compound, space group, system, theory, remark, result, lab value
Si₈Ge₇C, F-43m, -, MACE-MPA-0 (machine-learned potential), -, formation enthalpy 0.14 eV per atom, -
rock-salt potassium chloride(001) surface, -, d_slab = 15.6 Å, PBEsol, -, calculated band gap E_g 5.05 eV, bulk KCl (Fm-3m): band gap 8.5 eV
AuBr, P42/ncm, "sheet, 3 layers", PBE+D3, doubtful, harmonic mean of the directional hole effective masses 0.701 m0, -
TiSi (titanium monosilicide), -, "slab model of the (100) surface, approximately 7 Å thick, with Ta on the outermost Ti sites", PW91, -, electron work function 3.81 eV, -